At the HSE06 level, the monoclinic Ba8AuIn2 (001) surface in C2/m, monoclinic (7.6 Å thick film) shows a workfunction of 2.47 eV. At the r2SCAN+D3(BJ) level, monoclinic V2SnPt2Se10 in Cm, monoclinic shows a lattice parameter a of 22.28 Å, a lattice parameter b of 3.669 Å, a lattice parameter c of 8.410 Å, a mass per unit volume of 7.087 g/cm^3, a mean nearest-neighbor separation of 2.504 Å and a conventional unit cell angle β of 107.3 deg. At the r2SCAN+D4 level, the monoclinic Ag2InGaSe2Te2 (100) surface in C2, monoclinic (15.6 Å thick film) (remark: doubtful: it includes the strain energy of another functional's geometry) shows a surface energy per unit area of 0.65 J m⁻². At the PBEsol level, rhombohedral BaCoO3 in R-3m, rhombohedral shows a DOS near EF (about ±0.4 eV) of 0.577 states/eV per atom, a spin polarisation of the electronic states near the Fermi level of -63.11 % and a largest local spin magnetic moment μ_spin of 0.797 μB. When BaCoO3 (hexagonal, chains of face-sharing CoO6 octahedra, P63/mmc) is measured, the ordered moment is 0.53 μB (for Co, neutron powder diffraction).